Simulation summary

Experimentally, Ga4SnSe7 (Pc) has a band gap of 2.55 eV. With DD-r²SCANH with spin-orbit coupling, we obtain for Ga$_4$SnSe$_7$ in Pc (at the r2SCAN+rVV10 geometry) a calculated E$_g$^dir of 2.97 eV. In the lab, TlI (Cmcm) shows a band gap of 2.8 eV. Calculations on CsCl-type thallium iodide with HSE yield a calculated E$_g$^dir of 2.71 eV. Calculations on tetrahydroxydiboron (H$_4$B$_2$O$_4$) in P2$_1$/c with B3LYP (remark: it relaxed far from the starting structure) yield a calculated E$_g$^dir of 7.01 eV. In the lab, Cd3P2 (P42/nmc) shows a band gap of 0.55 eV (bulk). With LC-ωPBE, we obtain for alpha-Cd3P2 in P42/nmc (on the r2SCAN structure) a calculated E$_g$^dir of 5.01 eV. In experiments on LiInTe2 (I-42d), the band gap is 1.46 eV (chalcopyrite). With G0W0 from HSE06, we obtain for chalcopyrite lithium indium telluride (at the r2SCAN+rVV10 geometry) a calculated E$_g$^dir of 2.87 eV. Calculations on barium hexaboride (BaB$_6$) in Pm$\bar{3}$m with B3LYP yield a calculated E$_g$^dir of 1.03 eV. Measurements on Si3N4 (Fd-3m) find a band gap of 4.8 eV (cubic spinel, powder, soft X-ray absorption and emission spectroscopy). Calculations on gamma-Si3N4 in Fd-3m (on the r2SCAN structure) with evGW0 yield a calculated E$_g$^dir of 5.63 eV. With mBJ, we obtain for MgAl2O4 spinel in Fd-3m (on the r2SCAN structure) a calculated E$_g$^dir of 7.64 eV.